Relaxed structures from a DFT study of Ca on Zn's site in ZnTe (F-43m)

They can include metastable forms and reference structures, such as a clean host or a free molecule. Learned potentials proposed many of the starting structures, and made any amorphous part.

A periodic cell (CaTe27Zn26), relaxed in r2SCAN+rVV10:
54
Lattice="9.1221 0 -9.1221 0 9.1221 -9.1221 9.1221 9.1221 0" pbc="T T T"
Te 13.675 13.669 -16.719
Te 10.77 10.785 -16.595
Te 16.538 16.551 -16.534
Zn 9.137 6.049 -15.15
Zn 12.189 9.13 -15.175
Te 10.646 7.606 -13.678
Te 7.598 10.647 -13.677
Te 13.683 10.649 -13.683
Te 10.649 13.666 -13.695
Te 16.72 13.672 -13.674
Te 13.681 16.722 -13.684
Zn 6.083 6.088 -12.16
Zn 12.166 6.091 -12.163
Zn 9.119 9.129 -12.16
Zn 12.163 12.165 -12.16
Te 16.585 10.798 -10.78
Te 10.834 16.549 -10.827
Te 10.646 4.572 -10.646
Te 7.598 7.601 -10.642
Te 13.682 7.601 -10.643
Te 10.641 10.64 -10.642
Te 4.568 10.65 -10.642
Te 7.606 13.686 -10.639
Te 13.689 13.672 -10.646
Zn 6.052 3.081 -9.104
Zn 12.186 3.079 -9.134
Zn 3.092 6.048 -9.103
Zn 9.121 6.09 -9.122
Zn 6.082 9.13 -9.12
Zn 12.163 9.128 -9.12
Zn 9.126 12.17 -9.118
Ca 9.111 18.154 -9.134
Te 7.595 4.571 -7.598
Te 4.565 7.604 -7.596
Te 10.643 7.599 -7.602
Te 7.604 10.64 -7.601
Te 13.675 10.647 -7.6
Te 10.642 13.688 -7.599
Zn 3.04 3.053 -6.079
Zn 9.104 3.076 -6.057
Zn 6.082 6.091 -6.076
Zn 12.162 6.086 -6.083
Zn 9.125 9.127 -6.08
Zn 6.085 12.166 -6.081
Zn 6.035 0.033 -6.035
Te 4.561 4.562 -4.559
Te 7.603 7.601 -4.56
Te 10.644 10.646 -4.566
Zn 3.089 0.034 -3.083
Zn 0.019 3.08 -3.066
Zn 9.118 6.042 -3.087
Zn 6.055 9.124 -3.068
Zn 6.085 3.054 -3.036
Zn 6.037 6.045 -0.01

A periodic cell (CaTe27Zn26), relaxed in r2SCAN+rVV10 with forces of up to 0.12 eV/Å left:
54
Lattice="9.1221 0 -9.1221 0 9.1221 -9.1221 9.1221 9.1221 0" pbc="T T T"
Te 10.639 10.637 -16.76
Te 13.638 13.629 -16.742
Te 16.519 16.52 -16.491
Zn 12.171 15.197 -15.216
Te 10.648 7.611 -13.692
Te 13.65 10.637 -13.734
Te 7.615 10.665 -13.685
Te 10.653 13.628 -13.739
Te 16.721 13.658 -13.695
Te 13.689 16.715 -13.697
Zn 6.097 6.082 -12.175
Zn 12.17 6.105 -12.169
Zn 9.12 9.134 -12.172
Zn 3.121 9.156 -12.204
Zn 15.16 9.151 -12.217
Zn 12.171 12.159 -12.173
Zn 9.162 15.145 -12.228
Te 16.576 10.828 -10.809
Te 10.917 16.496 -10.847
Te 10.654 4.573 -10.657
Te 7.608 7.598 -10.656
Te 13.712 13.652 -10.661
Te 13.691 7.612 -10.648
Te 10.647 10.641 -10.65
Te 4.59 10.656 -10.648
Te 7.625 13.705 -10.636
Zn 6.072 3.09 -9.093
Zn 3.149 6.015 -9.081
Zn 15.138 6.036 -9.117
Zn 9.134 6.095 -9.133
Zn 6.1 9.13 -9.131
Zn 12.167 9.135 -9.123
Zn 9.135 12.171 -9.123
Te 7.621 4.576 -7.598
Te 4.593 7.606 -7.596
Te 10.653 7.6 -7.607
Te 7.619 10.636 -7.606
Te 13.69 10.648 -7.604
Te 10.663 13.677 -7.6
Zn 3.062 3.046 -6.072
Zn 9.147 3.017 -6.128
Zn 6.116 6.102 -6.066
Zn 3.023 9.139 -6.122
Zn 9.146 9.13 -6.082
Zn 6.079 12.158 -6.103
Zn 6.043 0.048 -6.022
Zn 0.04 6.029 -6.027
Te 4.575 4.577 -4.562
Te 10.666 10.64 -4.56
Te 7.632 7.611 -4.545
Zn 0.033 3.089 -3.087
Zn 6.101 3.077 -3.041
Ca 8.959 8.831 -0.203
Zn 3.017 3.02 -0.021

A periodic cell (CaTe64Zn63), relaxed in r2SCAN+rVV10:
128
Lattice="-12.1628 0 12.1628 0 12.1628 12.1628 -12.1628 12.1628 0" pbc="T T T"
Zn -3.088 3.094 0.007
Zn -6.073 6.076 0.014
Zn -9.056 9.064 0.005
Zn -6.082 3.046 3.041
Zn -9.122 6.086 3.041
Zn -3.104 0.013 3.104
Zn -0.007 3.091 3.085
Zn -12.159 9.065 3.106
Te -4.561 4.563 4.562
Te -7.602 7.604 4.561
Te -10.643 10.643 4.561
Te -13.684 13.684 4.561
Zn -6.081 0.017 6.081
Zn -9.121 3.045 6.081
Zn -3.041 3.046 6.082
Zn -12.149 6.076 6.09
Zn -6.081 6.089 6.082
Zn -0.013 6.074 6.072
Zn -15.203 9.123 6.086
Zn -9.122 9.127 6.081
Zn -12.164 12.168 6.083
Zn -6.083 12.153 6.079
Zn -9.122 15.205 6.083
Te -7.601 4.563 7.602
Te -10.639 7.603 7.603
Te -4.559 7.604 7.604
Te -13.681 10.645 7.602
Te -7.602 10.639 7.603
Te -16.722 13.687 7.603
Te -10.644 13.682 7.603
Te -13.687 16.724 7.604
Zn -9.057 0.013 9.058
Zn -6.08 3.046 9.122
Zn -12.156 3.094 9.075
Zn -15.202 6.086 9.123
Zn -9.121 6.087 9.121
Zn -3.039 6.086 9.123
Zn -18.239 9.123 9.123
Zn -12.164 9.126 9.122
Zn -6.081 9.127 9.123
Zn -15.204 12.166 9.122
Zn -9.122 12.167 9.122
Zn -12.162 15.207 9.122
Zn -6.084 15.205 9.121
Zn -9.12 18.241 9.122
Te -10.641 4.564 10.641
Te -13.681 7.603 10.644
Te -7.602 7.603 10.64
Te -16.723 10.645 10.645
Te -10.642 10.643 10.643
Te -4.56 10.643 10.643
Te -19.764 13.685 10.641
Te -13.683 13.684 10.643
Te -7.601 13.682 10.645
Te -16.722 16.723 10.639
Te -10.644 16.724 10.645
Te -13.682 19.769 10.644
Zn -6.09 6.075 12.149
Zn -9.077 3.092 12.156
Zn -12.163 6.088 12.163
Zn -15.204 9.126 12.162
Zn -9.122 9.125 12.164
Zn -3.106 9.063 12.16
Zn -18.243 12.168 12.162
Zn -12.162 12.167 12.163
Zn -6.082 12.167 12.164
Zn -15.203 15.207 12.164
Zn -9.122 15.207 12.162
Zn -12.162 18.249 12.164
Ca -12.168 24.256 12.155
Te -13.684 4.564 13.685
Te -16.723 7.603 13.687
Te -10.643 7.603 13.682
Te -19.764 10.643 13.683
Te -13.682 10.643 13.684
Te -7.601 10.645 13.682
Te -16.723 13.682 13.682
Te -10.641 13.684 13.684
Te -4.56 13.685 13.685
Te -19.741 16.745 13.688
Te -13.68 16.724 13.682
Te -7.602 16.724 13.688
Te -16.763 19.723 13.689
Te -10.642 19.768 13.684
Te -22.659 13.837 13.829
Te -13.875 22.619 13.876
Zn -15.204 6.087 15.205
Zn -9.124 6.085 15.202
Zn -18.245 9.126 15.203
Zn -12.162 9.125 15.204
Zn -6.087 9.123 15.203
Zn -21.24 12.167 15.248
Zn -15.203 12.166 15.204
Zn -9.121 12.165 15.204
Zn -18.242 15.205 15.204
Zn -12.163 15.207 15.204
Zn -15.204 18.242 15.205
Te -13.686 7.603 16.724
Te -16.722 10.639 16.723
Te -10.643 10.645 16.724
Te -13.68 13.682 16.724
Te -7.602 13.687 16.724
Te -22.799 16.744 16.747
Te -16.724 16.721 16.725
Te -10.638 16.724 16.723
Te -19.766 19.762 16.722
Te -19.738 13.687 16.75
Te -13.687 19.724 16.764
Te -16.758 22.797 16.759
Zn -15.203 9.127 18.245
Zn -9.122 9.123 18.239
Zn -12.161 12.167 18.243
Zn -15.204 15.205 18.241
Zn -18.244 18.248 18.244
Te -16.753 13.687 19.735
Te -13.689 16.747 19.741
Te -22.799 19.723 19.725
Te -19.728 22.797 19.73
Te -13.682 10.643 19.766
Te -10.64 13.684 19.765
Te -19.763 16.721 19.764
Te -16.721 19.763 19.767
Zn -12.164 9.063 21.22
Zn -15.252 12.165 21.235
Te -22.61 22.617 22.613
Te -13.838 13.843 22.651
Te -16.748 16.747 22.799
Te -19.724 19.724 22.801

A periodic cell (CaTe27Zn26), relaxed in HSE06:
54
Lattice="9.1221 0 -9.1221 0 9.1221 -9.1221 9.1221 9.1221 0" pbc="T T T"
Te 13.675 13.669 -16.719
Te 10.77 10.785 -16.595
Te 16.538 16.551 -16.534
Zn 9.137 6.049 -15.15
Zn 12.189 9.13 -15.175
Te 10.646 7.606 -13.678
Te 7.598 10.647 -13.677
Te 13.683 10.649 -13.683
Te 10.649 13.666 -13.695
Te 16.72 13.672 -13.674
Te 13.681 16.722 -13.684
Zn 6.083 6.088 -12.16
Zn 12.166 6.091 -12.163
Zn 9.119 9.129 -12.16
Zn 12.163 12.165 -12.16
Te 16.585 10.798 -10.78
Te 10.834 16.549 -10.827
Te 10.646 4.572 -10.646
Te 7.598 7.601 -10.642
Te 13.682 7.601 -10.643
Te 10.641 10.64 -10.642
Te 4.568 10.65 -10.642
Te 7.606 13.686 -10.639
Te 13.689 13.672 -10.646
Zn 6.052 3.081 -9.104
Zn 12.186 3.079 -9.134
Zn 3.092 6.048 -9.103
Zn 9.121 6.09 -9.122
Zn 6.082 9.13 -9.12
Zn 12.163 9.128 -9.12
Zn 9.126 12.17 -9.118
Ca 9.111 18.154 -9.134
Te 7.595 4.571 -7.598
Te 4.565 7.604 -7.596
Te 10.643 7.599 -7.602
Te 7.604 10.64 -7.601
Te 13.675 10.647 -7.6
Te 10.642 13.688 -7.599
Zn 3.04 3.053 -6.079
Zn 9.104 3.076 -6.057
Zn 6.082 6.091 -6.076
Zn 12.162 6.086 -6.083
Zn 9.125 9.127 -6.08
Zn 6.085 12.166 -6.081
Zn 6.035 0.033 -6.035
Te 4.561 4.562 -4.559
Te 7.603 7.601 -4.56
Te 10.644 10.646 -4.566
Zn 3.089 0.034 -3.083
Zn 0.019 3.08 -3.066
Zn 9.118 6.042 -3.087
Zn 6.055 9.124 -3.068
Zn 6.085 3.054 -3.036
Zn 6.037 6.045 -0.01

A periodic cell (CaTe27Zn26), relaxed in DD-RSH-CAM:
54
Lattice="9.1221 0 -9.1221 0 9.1221 -9.1221 9.1221 9.1221 0" pbc="T T T"
Te 13.672 13.668 -16.715
Te 10.755 10.768 -16.612
Te 16.544 16.556 -16.54
Zn 9.137 6.047 -15.15
Zn 12.186 9.129 -15.178
Te 10.643 7.607 -13.679
Te 7.6 10.648 -13.676
Te 13.682 10.65 -13.685
Te 10.651 13.666 -13.696
Te 16.716 13.671 -13.673
Te 13.682 16.717 -13.683
Zn 6.083 6.087 -12.159
Zn 12.167 6.096 -12.162
Zn 9.12 9.13 -12.158
Zn 15.177 9.126 -12.19
Zn 12.162 12.164 -12.16
Te 16.598 10.784 -10.766
Te 10.828 16.555 -10.82
Te 10.646 4.573 -10.645
Te 7.599 7.602 -10.643
Te 13.684 7.606 -10.64
Te 4.568 10.649 -10.641
Te 10.64 10.642 -10.639
Te 7.607 13.69 -10.637
Te 13.691 13.671 -10.65
Zn 6.056 3.079 -9.101
Zn 3.093 6.046 -9.104
Zn 9.121 6.092 -9.121
Zn 6.085 9.13 -9.121
Zn 12.161 9.129 -9.119
Zn 9.125 12.168 -9.118
Ca 9.109 18.144 -9.136
Te 7.598 4.573 -7.598
Te 4.564 7.607 -7.598
Te 10.643 7.601 -7.601
Te 7.605 10.641 -7.602
Te 13.676 10.647 -7.601
Te 10.64 13.69 -7.602
Zn 3.039 3.054 -6.081
Zn 9.105 3.072 -6.061
Zn 6.082 6.095 -6.075
Zn 12.162 6.086 -6.083
Zn 9.126 9.128 -6.082
Zn 6.085 12.165 -6.081
Zn 6.037 0.035 -6.035
Te 4.561 4.564 -4.559
Te 7.605 7.605 -4.559
Te 10.643 10.647 -4.565
Zn 3.088 0.035 -3.082
Zn 0.02 3.078 -3.063
Zn 9.116 6.043 -3.088
Zn 6.087 3.056 -3.034
Zn 3.061 3.074 -0.014
Zn 6.034 6.044 -0.009
